DFT-PBE run on cotunnite-type BaI2, uniaxial strain ε = +0.75% along [100] finished: lattice constant a = 9.038 Å, b = 5.409 Å, c-axis lattice parameter = 10.82 Å, ρ_calc = 4.911 g/cc, average nearest-neighbor distance = 3.543 Å, distance from barium to the closest atom in its first coordination shell = 3.522 Å; vs lab value: BaI2 (Pnma): a = 8.922, b = 5.304, c = 10.695 Å (quoted from Brackett et al., on the paper's own axes); unstrained BaI2 (orthorhombic, Pnma): density 5.15 g/cm³ (298 K)
GFN1-xTB (tight binding) run on trigonal NbW3SSe7 [P3m1] finished: density of states within about 0.4 eV of the Fermi energy = 0.296 states/eV per atom
DFT-PBE run on monoclinic ordered YSc0.5In0.5N2 [C2/m], (100)-plane biaxial strain: +2% finished: distance from N to its farthest first-shell neighbor = 2.466 Å, εzz (z normal to the (100) plane) = -1.006 %
r2SCAN+rVV10 run on SiBr4 [P21/c], +1.5% uniaxial strain along [001] finished: theoretical bandgap = 4.6 eV
DFT-PBE run on NiSi2 [Fm-3m], -3% uniaxial strain along [001] finished: atomic volume = 13 Å³/atom; vs lab value: unstrained NiSi2 (Fm-3m): volume 13.17 Å³/atom (diffraction)
DFT-PBE run on tetragonal Co6TiCdC2 [P4/mmm] finished: theoretical bandgap = 0.0 eV
DFT-PBEsol run on cubic TlSr [Pm-3m], (001)-plane biaxial strain: +1.2% finished: density of states within about 0.2 eV of the Fermi energy = 0.574 states/eV per atom, average Fermi velocity = 7.707 10⁵ m/s, energy difference ΔE with respect to the unstrained lattice = 1.716 meV per atom, average in-plane normal stress (+ tensile, − compressive) = 0.680 GPa
rev-vdW-DF2 run on monoclinic Pt2SnTaTe8 [P2/m], (001)-plane biaxial strain: -0.75% finished: atomic volume = 28 Å³/atom
PET-OMat-S (machine-learned potential) run on rhombohedral Nb2Ta2ZrN5 [R-3m] finished: arithmetic mean of the Voigt and Reuss shear moduli = 78.17 GPa, Young's modulus (Voigt–Reuss–Hill average) = 214.7 GPa, elastic stiffness coefficient c11 = 393.3 GPa, elastic stiffness coefficient c12 = 216.4 GPa, elastic stiffness coefficient c13 = 252.8 GPa, elastic stiffness coefficient c33 = 316.9 GPa
DFT (LDA) run on rhombohedral NiCoFe2 [R-3m] finished: net magnetization = 1.7 μB per atom
r2SCAN+SOC run on tetragonal TiNbSr2O6 [P4/mmm], +2% uniaxial deformation along [001], cell otherwise fixed finished: density of states within about 0.2 eV of the Fermi energy = 0.211 states/eV per atom
HSE06@PBE run on monoclinic ordered Ge0.25Si0.75O2 [C2], (100)-plane biaxial strain: -2% finished: theoretical smallest direct gap = 6.938 eV
DFT-PBE run on TiSnTeSSe2, sheet, +2% biaxial strain in its plane finished: average nearest-neighbor distance = 2.571 Å, z_max − z_min of the atomic positions = 3.570 Å, distance from titanium to the closest atom in its first coordination shell = 2.302 Å, distance from Ti to its farthest first-shell neighbor = 2.998 Å
DFT-PBEsol run on zinc-blende GaAs [F-43m] finished: atomic volume = 23 Å³/atom; vs lab value: volume 22.59 Å³/atom (diffraction)
DFT-PBE run on Mg16Tb2Mn7 [Amm2] finished: lattice constant a = 4.820 Å, b = 14.34 Å, c-axis lattice parameter = 15.36 Å
optB88-vdW run on cubic perovskite SnPbO3 finished: atomic volume = 14 Å³/atom; vs lab value: SnPbO3 (Fd-3m): volume 15.39 Å³/atom (diffraction)